[r2SCAN] Re₃W₂ScB₄ (No. 47): atomic volume = 11 Å3/atom
[r2SCAN+rVV10] La₃SbO₃F₃ (No. 160): atomic volume = 18 Å3/atom
[r2SCAN+rVV10] AgBe3S4 (R3m): atomic volume = 16 Å3/atom
[r2SCAN] VPbO₃ (No. 129): atomic volume = 15 Å3/atom; vs measured: VPbO3 (P4mm): volume 13.49 Å³/atom (293 K, diffraction)
[r2SCAN+U] VCr₂Li₃O₆ (No. 12): atomic volume = 9 Å3/atom
[PBE] Al₂Au₃CuMn₂ (No. 224): atomic volume = 16 Å3/atom
[r2SCAN+U] FeO (No. 14): atomic volume = 10 Å3/atom; vs measured: FeO (R-3m): volume 10.07 Å³/atom (8 K, diffraction)
[r2SCAN] MgLiSbO₄ (No. 74): atomic volume = 11 Å3/atom
[optB86b-vdW] PSI3 (P21/m): atomic volume = 39 Å3/atom
[HSE06+D3] BiLaOSe₂ (No. 129): atomic volume = 24 Å3/atom
[r2SCAN0] BeCl₂ (No. 218): atomic volume = 26 Å3/atom; vs measured: BeCl2 (Ibam): volume 22.58 Å³/atom (diffraction)
[r2SCAN+rVV10] TcAg₂I₆ (No. 162): atomic volume = 32 Å3/atom
[r2SCAN+rVV10] CsNO2 (P3121): atomic volume = 19 Å3/atom
[r2SCAN] TiLaKO₄ (No. 129): atomic volume = 14 Å3/atom; vs measured: volume 14.20 Å³/atom (298 K, diffraction)
[r2SCAN] RhBi2 (Pa-3): atomic volume = 25 Å3/atom; vs measured: RhBi2 (P21/c): volume 24.14 Å³/atom (diffraction)
[r2SCAN+rVV10] IrAgRb₂Cl₆ (No. 225): atomic volume = 25 Å3/atom